ScBiAl2O6 in R3
functional: DFT-PBE
density: 5.942 g/cm³
mean distance to the nearest neighbour: 1.978 Å
lattice constant a: 5.216 Å
lattice constant c: 14.37 Å
mean distance from the Bi site to its 6 nearest neighbours: 2.416 Å

Co in Fm-3m
functional: DFT-PBE
remark: doubtful
density: 9.447 g/cm³
mean distance to the nearest neighbour: 2.447 Å
lattice constant a: 3.460 Å
mean distance from the Co site to its 12 nearest neighbours: 2.447 Å
observed: density 8.8 g/cm³ (fcc, 298 K), a = 3.544 Å (fcc, high-temperature phase)

ordered Si0.5Ge0.5 in Pmma
functional: DFT-r2SCAN
density: 3.920 g/cm³
mean distance to the nearest neighbour: 2.385 Å
lattice constant a: 3.921 Å
lattice constant b: 3.926 Å
lattice constant c: 5.544 Å
mean distance from the Si site to its 4 nearest neighbours: 2.385 Å

PdSi in Fm-3m
functional: DFT-PBE
density: 6.887 g/cm³
mean distance to the nearest neighbour: 2.531 Å
lattice constant a: 5.062 Å
shortest distance from Pd to another atom: 2.531 Å
observed: PdSi (MnP type, Pnma): density 7.76 g/cm³

ZrNb in Cmmm
functional: DFT-PBEsol
density: 7.881 g/cm³
mean distance to the nearest neighbour: 2.921 Å
lattice constant a: 3.363 Å
lattice constant b: 4.777 Å
lattice constant c: 4.830 Å
mean distance from the Nb site to its 14 nearest neighbours: 3.126 Å

cubic perovskite PbSnO3, +1% uniaxial strain along [001]
functional: DFT-PBEsol
density: 9.128 g/cm³
mean distance to the nearest neighbour: 2.206 Å
shortest distance from Sn to its first shell of neighbours: 2.033 Å
longest distance from Sn to its first shell of neighbours: 2.058 Å
mean transverse strain: -0.245 %
observed: unstrained PbSnO3 (phase not stated): density 8.1 g/cm³

BaSrHf2O6 in Fm-3m
functional: DFT-PBEsol
density: 8.012 g/cm³
mean distance to the nearest neighbour: 2.234 Å
lattice constant a: 8.253 Å
mean distance from the Hf site to its 6 nearest neighbours: 2.063 Å

Ta3Ru3Ge2Si in P-6
functional: DFT-PBEsol
density: 12.60 g/cm³
mean distance to the nearest neighbour: 2.508 Å
lattice constant a: 6.377 Å
lattice constant c: 3.816 Å
mean distance from the Ru site to its 12 nearest neighbours: 2.760 Å

NaLaZr2O6 in Imm2
functional: DFT-PBEsol
density: 5.489 g/cm³
mean distance to the nearest neighbour: 2.138 Å
lattice constant a: 5.779 Å
lattice constant b: 8.052 Å
lattice constant c: 5.726 Å
shortest distance from Zr to another atom: 2.068 Å

In2GaN3 in P3m1
functional: DFT-PBE
density: 6.445 g/cm³
mean distance to the nearest neighbour: 2.071 Å
lattice constant a: 3.455 Å
lattice constant c: 8.507 Å
mean distance from the N site to its 4 nearest neighbours: 2.121 Å

WSiGe2 in P-4m2
functional: DFT-PBEsol
density: 6.770 g/cm³
mean distance to the nearest neighbour: 2.415 Å
lattice constant a: 3.805 Å
lattice constant c: 6.050 Å
mean distance from the Ge site to its 4 nearest neighbours: 2.431 Å

L12 YAl3 in Pm-3m
functional: DFT-PBEsol
density: 3.752 g/cm³
mean distance to the nearest neighbour: 2.984 Å
lattice constant a: 4.220 Å
mean distance from the Al site to its 12 nearest neighbours: 2.984 Å
observed: YAl3 (phase not stated): density 3.613 g/cm³ (X-ray density)

HfZrTiS6 in R3
functional: PBE+D3(BJ)
density: 4.597 g/cm³
mean distance to the nearest neighbour: 2.463 Å
lattice constant a: 6.128 Å
lattice constant c: 16.99 Å
mean distance from the S site to its 3 nearest neighbours: 2.503 Å

InGaS2 in R3m
functional: PBE+D3(BJ)
density: 4.354 g/cm³
mean distance to the nearest neighbour: 2.441 Å
lattice constant a: 3.723 Å
lattice constant c: 23.69 Å
mean distance from the S site to its 3 nearest neighbours: 2.441 Å

LaPt2Si in R-3m
functional: DFT-PBEsol
density: 11.69 g/cm³
mean distance to the nearest neighbour: 2.654 Å
lattice constant a: 4.182 Å
lattice constant c: 15.68 Å
mean distance from the Pt site to its 6 nearest neighbours: 2.623 Å

ordered AlSe0.75S0.25 in P3m1
functional: PBE+D3(BJ)
density: 3.295 g/cm³
mean distance to the nearest neighbour: 2.420 Å
lattice constant a: 3.688 Å
lattice constant c: 16.12 Å
mean distance from the Al site to its 4 nearest neighbours: 2.456 Å

MnCoAl2 in P4/mmm
functional: DFT-PBE
density: 5.639 g/cm³
mean distance to the nearest neighbour: 2.496 Å
lattice constant a: 2.812 Å
lattice constant c: 6.250 Å
mean distance from the Co site to its 12 nearest neighbours: 2.579 Å

Zr3Si3N8 in R3
functional: DFT (LDA)
density: 4.869 g/cm³
mean distance to the nearest neighbour: 1.802 Å
lattice constant a: 9.127 Å
lattice constant c: 6.664 Å
mean distance from the Zr site to its 4 nearest neighbours: 2.095 Å

InPbSe2 in P4/mmm
functional: DFT-PBEsol
density: 7.497 g/cm³
mean distance to the nearest neighbour: 2.982 Å
lattice constant a: 4.217 Å
lattice constant c: 5.978 Å
mean distance from the Se site to its 6 nearest neighbours: 2.984 Å

epsilon-FeSi-type NiSi, +1.2% biaxial strain in the (001) plane
functional: DFT-PBEsol
density: 6.414 g/cm³
mean distance to the nearest neighbour: 2.348 Å
shortest distance from Ni to its first shell of neighbours: 2.348 Å
longest distance from Ni to its first shell of neighbours: 2.440 Å
strain normal to the (001) plane: -1.672 %
observed: unstrained NiSi (orthorhombic, Pnma): density 5.97 g/cm³ (calculated from X-ray lattice constants)

ordered Ga0.5Al0.5Sb in P3m1
functional: DFT-PBEsol
density: 4.913 g/cm³
mean distance to the nearest neighbour: 2.650 Å
lattice constant a: 4.320 Å
lattice constant c: 7.115 Å
mean distance from the Sb site to its 4 nearest neighbours: 2.653 Å

PtAg3CuAl3 in P4mm
functional: DFT-PBE
density: 8.671 g/cm³
mean distance to the nearest neighbour: 2.690 Å
lattice constant a: 3.199 Å
lattice constant c: 12.41 Å
mean distance from the Ag site to its 14 nearest neighbours: 2.952 Å

cubic CaTiO3
functional: DFT-r2SCAN
density: 3.949 g/cm³
mean distance to the nearest neighbour: 2.086 Å
lattice constant a: 3.852 Å
shortest distance from Ti to another atom: 1.926 Å
observed: a = 3.81 Å (perovskite (E2_1), indexed as cubic perovskite type); CaTiO3 (orthorhombic phase II, Pnma): density 4.1 g/cm³ (298 K)

AgPd2Ge in Fm-3m
functional: DFT-PBEsol
density: 10.83 g/cm³
mean distance to the nearest neighbour: 2.696 Å
lattice constant a: 6.226 Å
mean distance from the Ag site to its 8 nearest neighbours: 2.696 Å

ordered Ga0.6Al0.4Sb in I-4m2
functional: DFT-PBE
density: 4.804 g/cm³
mean distance to the nearest neighbour: 2.694 Å
lattice constant a: 4.416 Å
lattice constant c: 30.91 Å
mean distance from the Sb site to its 4 nearest neighbours: 2.695 Å

Ba2AlTaO6 in P4/mmm
functional: DFT-PBEsol
density: 7.561 g/cm³
mean distance to the nearest neighbour: 2.127 Å
lattice constant a: 3.992 Å
lattice constant c: 7.972 Å
mean distance from the Al site to its 6 nearest neighbours: 2.002 Å

Ta5Ti2C6Si in R3m
functional: DFT-r2SCAN
density: 11.13 g/cm³
mean distance to the nearest neighbour: 2.225 Å
lattice constant a: 3.136 Å
lattice constant c: 57.83 Å
mean distance from the Ti site to its first shell of neighbours: 2.170 Å

Pt3Al4 in C2/m
functional: DFT-PBEsol
density: 9.600 g/cm³
mean distance to the nearest neighbour: 2.466 Å
mean distance from the Pt site to its first shell of neighbours: 2.679 Å

MgSO4 in I-4
functional: DFT-PBE
density: 1.875 g/cm³
mean distance to the nearest neighbour: 1.559 Å
lattice constant a: 5.264 Å
lattice constant c: 7.692 Å
mean distance from the Mg site to its 4 nearest neighbours: 1.946 Å
observed: MgSO4 (Cmcm): density 2.93 g/cm³

NiNbS4 in P-6m2
functional: PBE+D3(BJ)
density: 4.411 g/cm³
mean distance to the nearest neighbour: 2.358 Å
lattice constant a: 3.362 Å
lattice constant c: 10.76 Å
mean distance from the Ni site to its 6 nearest neighbours: 2.241 Å

ZrNBr in Pmmn
functional: PBE+D3(BJ)
density: 4.793 g/cm³
mean distance to the nearest neighbour: 2.345 Å
lattice constant a: 3.603 Å
lattice constant b: 4.109 Å
lattice constant c: 8.666 Å
mean distance from the Br site to its 2 nearest neighbours: 2.756 Å
observed: a = 4.116, b = 3.581, c = 8.701 Å (on the paper's own axes)

In4GeO8 in C2/m
functional: DFT-r2SCAN
density: 6.332 g/cm³
mean distance to the nearest neighbour: 2.006 Å
lattice constant a: 12.95 Å
lattice constant b: 3.239 Å
lattice constant c: 10.20 Å
β of the conventional cell: 126.0 °